| compound | space group | system | theory | remark | result | experiment |
|---|---|---|---|---|---|---|
| Heusler Rh2MnGe | Fm-3m | - | GGA-PBEsol | - | a 5.995 Å; mass density 10.28 g cm⁻³; mean nearest-neighbor separation 2.596 Å; smallest interatomic separation 2.596 Å | a = 5.993 Å (L21, 298 K) |
| MnP-type PtGe(001) surface | Pnma | film thickness 12.2 Å | GGA-PBE | - | work function φ 4.6 eV | - |
| ordered Al0.5Ga0.5As(010) surface | Cm | film thickness 7.9 Å | HSE06@PBE | - | computed bandgap 2.2 eV | - |
| GaAlIn2N4 | Pm | - | LDA | - | conduction-band effective mass 0.14 m_e | - |
| Bi3SbSn4O14 | R-3m | - | GGA-PBE | - | atomic volume 14 A^3/atom | - |
| NbTi2HfN4 | P3m1 | - | GGA-PBE | - | density of states within about 0.4 eV of the Fermi energy 0.397 states/eV per atom | - |
| Al2GaInSb4(010) surface | Cm | film thickness 8.8 Å | revPBE+D3 | - | computed bandgap 0.8 eV | - |
| CrNaSe2(11-20) surface | R-3m | film thickness 7.3 Å | r²SCAN | - | computed bandgap 0.4 eV | - |
| ZnAl3Ga4 | Cm | - | PET-MAD-S 1.6 (machine-learned potential) | - | G_Hill 36.48 GPa; Hill-averaged Young's modulus 92.63 GPa; highest Γ-point phonon frequency of the simulation cell 334.9 cm^-1; alloy formation enthalpy from the Aem2 parent compounds GaAl and GaZn -14.81 meV/atom; VRH Poisson's ratio 0.270; polycrystalline P-wave velocity 4.980 km/s | - |
| Ag3Ta(111) surface | Pm-3m | film thickness 7.2 Å | GGA-PBE | - | mean nearest-neighbor separation 2.875 Å; height difference between the highest and lowest nuclei in the film 4.723 Å; smallest interatomic separation 2.826 Å | - |
| Hf3CN2 | P-3m1 | neutral Hf vacancy (next to 6 N), supercell of 24 atoms | GGA-PBE | - | average outward relaxation of the first-neighbor shell around the defect 0.113 Å; maximum host-atom displacement Δr_max 0.113 Å | - |
| Si5C3SnGe | Cm | - | r²SCAN | - | atomic volume 15 A^3/atom | - |
| ordered Mg0.75Zn0.25O | C2/m | N atom occupying an O lattice site (next to 5 Mg and 1 Zn), x_N = 12.5% | GGA-PBE | - | computed maximum gap around the Fermi energy 2.245 eV; computed electronic gap between occupied and empty levels 0.000 eV | - |
| PtPdSi | P31m | - | r²SCAN | - | density of states within about 0.4 eV of the Fermi energy 0.187 states/eV per atom | - |
| AgCa(010) surface | Cmcm | film thickness 22.8 Å | r²SCAN | - | work function φ 2.7 eV | - |
| ZnHgCdS3 | P3m1 | - | Stillinger-Weber (force field) | - | second-order elastic constant C44 27.25 GPa | - |
| Al3Ag | Cmmm | Pb atom occupying an Al lattice site (next to 4 Ag and 8 Al), 1 out of 24 | BLYP | - | density of states within about 0.4 eV of the Fermi energy 0.346 states/eV per atom | - |
| Mg3Cd2Zn3S8 | Cmm2 | - | TPSS | - | directional harmonic mean hole mass ⟨1/m_h*⟩⁻¹ 0.536 m_e | - |
| MnSeO3(100) surface | Pnma | film thickness 12.0 Å | LDA | not the ground state | largest atomic spin magnetic moment 4.802 μ_B | - |
| Cu2O | Pn-3m | - | vdW-DF-C09 | doubtful: it includes the strain energy of another functional's geometry | E_f -0.4 eV/atom | formation enthalpy = -170.8 kJ/mol (298 K) |
| Co2CsAs2 | I4/mmm | Ni atom occupying a Co lattice site, 1 out of 10 | optB88-vdW | - | density of states within about 0.4 eV of the Fermi energy 0.626 states/eV per atom | - |
| vacancy-ordered double perovskite ZrCs2I6 | - | - | GGA-PBEsol | - | a 11.54 Å; mass density 4.835 g cm⁻³; mean nearest-neighbor separation 3.121 Å; smallest interatomic separation 2.847 Å | a = 11.613 Å (K2PtCl6 type) |
| AlBN2(11-20) surface | P3m1 | film thickness 5.7 Å | r²SCAN | - | CBM depth below vacuum 2.5 eV | - |
| SnMgN2 | P3m1 | neutral Mg vacancy, 36-atom supercell at -2% (0001) epitaxial strain | PBE0 | doubtful: the moment doesn't fit the electron count, so bands are partly filled on this k-mesh | computed maximum gap around the Fermi energy 0.718 eV; computed electronic gap between occupied and empty levels 0.000 eV; total magnetization of the cell 2.25 μ_B; largest atomic spin magnetic moment 0.477 μ_B | undoped SnMgN2 (alloy, Fm-3m): band gap = 2.3 eV |
| B2 PdCu | - | Ag atom occupying a Cu lattice site, 1 out of 16 | GGA-PBEsol | - | a 2.976 Å; mean dopant–neighbour distance over the 8 closest atoms 2.648 Å; volumetric strain based on volume per atom 1.329 % | - |
| Co3Fe(110) surface | Pmmm | film thickness 8.0 Å | LDA (VWN) | - | density of states within about 0.2 eV of the Fermi energy 1.144 states/eV per atom; spin polarization near the Fermi level -52.16 %; largest atomic spin magnetic moment 2.676 μ_B | - |
| ordered SrBr1.5I0.5 | P-6m2 | - | r²SCAN | - | E_f -2.2 eV/atom | - |
| hcp Al(10-10) surface | - | film thickness 7.4 Å | GGA-PBEsol | doubtful | density of states within about 0.2 eV of the Fermi energy 0.479 states/eV per atom | - |
| 3C-GaP(110) surface | - | film thickness 11.5 Å | GGA-PBEsol | - | VBM depth below vacuum 5.3 eV | ionisation energy = 5.98 eV (single crystal, (110) face, 1x1 surface) |
| SnPb4S2Te3(11-20) surface | R-3m | film thickness 4.4 Å | MACE-MPA-0 (machine-learned potential) | - | specific surface energy 0.1 J m-2 | - |
| alpha-cristobalite SiO2(100) surface | P41212 | film thickness 10.1 Å | GGA-PBEsol | - | VBM depth below vacuum 7.0 eV | SiO2 (amorphous): ionisation energy = 9.4 eV |
| CoMnP | P-62m | - | GGA-PBEsol | - | atomic volume 11 A^3/atom | CoMnP (Pnma): volume = 11.68 Å³/atom (diffraction) |